First-principles data

With PBEsol, we obtain for Te3 Ti2 (P-31c) (+1.6% uniaxial deformation along [0001]) a DOS within ~0.4 eV of E<sub>F</sub> of 0.731 states/eV per atom, a strain-induced change in total energy of 1.073 meV/atom and a uniaxial stress (tension positive) of 1.114 GPa.
With PBE, we obtain for Al2 La3 O9 Ti1 (P4/mmm) a ρ<sub>calc</sub> of 6.328 g/cm3, a mean nearest-neighbour (NN) spacing of 2.073 Å, a lattice parameter a of 3.869 Å, a cell parameter along the c axis of 11.62 Å and an avg. NN distance at the Ti site (6 neighbors) of 1.970 Å.
Calculations on K4 P2 Pb1 (R-3m) with PET-OMat-S (machine-learned potential) yield a lowest ω<sub>opt</sub>(Γ) (< 0 if imaginary) of -114.8 cm^-1.
Calculations on Mg2 S1 Se1 (P-4m2) with PBE yield a Hill shear modulus of 17.98 GPa, a Young's modulus (Voigt–Reuss–Hill average) of 48.20 GPa, an elastic stiffness c11 of 80.57 GPa, an elastic stiffness c12 of 27.20 GPa and an elastic stiffness c13 of 43.57 GPa.
Calculations on Ag1 Cs5 Te3 (P-62m) with PBEsol (remark: without LO-TO splitting) yield an ω<sub>max</sub>(Γ) of 132 cm^-1.
Calculations on Ag2 Al1 Li1 (Fm-3m) with PBEsol yield an elastic stiffness c44 of 63.53 GPa, a Drude plasma energy ħω_p averaged over directions of 8.422 eV, an orientation-averaged ρλ product of 8.648 10⁻¹⁶ Ω m², a Poisson's ratio (Voigt–Reuss–Hill average) of 0.310, a longitudinal acoustic velocity (polycrystalline average) of 4.466 km/s and a transverse wave speed c<sub>T</sub> in a polycrystalline solid of 2.344 km/s.
Experimentally, Ge3 W5 (I4/mcm) has a = 9.81, c = 4.92 Å (W5Si3 type, quenched from 77 kbar synthesis, X-ray powder diffraction). With PBE, we obtain for Ge3 W5 (I4/mcm) a ρ<sub>calc</sub> of 15.29 g/cm3, a mean nearest-neighbour (NN) spacing of 2.581 Å, a lattice parameter a of 9.876 Å, a cell parameter along the c axis of 5.064 Å and an average distance from the W site to its first coordination shell of 2.797 Å.
Experiment gives unstrained Cs2PtCl6 (Fm-3m) a volume of 29.41 Å³/atom (diffraction). With PBEsol, we obtain for vacancy-ordered double perovskite cesium chloroplatinate (+0.5% axial strain in the [111] direction) a volume per atom of 29.5 Å3/atom.
With LDA, we obtain for Mo1 Se1 Te1 (P-6m2) an elastic stiffness c13 of 14.74 GPa, an elastic stiffness c33 of 55.43 GPa, an elastic stiffness c44 of 23.85 GPa and a Poisson's ratio (Voigt–Reuss–Hill average) of 0.194.
When In1 P1 (F-43m) is measured, the volume is 25.41 Å³/atom (diffraction). Calculations on In1 P1 with LDA yield a volume per atom of 24.9 Å3/atom.
When O4 S1 Sn1 (Pnma) at ambient pressure is measured, the volume is 13.87 Å³/atom (diffraction). Calculations on O4 S1 Sn1 (Pnma) (under an applied pressure of 9 GPa) with rVV10 yield a volume per atom of 12.0 Å3/atom.
With r²SCAN, we obtain for Co1 Ge1 Ru1 Si1 (Pmn2<sub>1</sub>) (remark: doubtful) a volume per atom of 13.3 Å3/atom.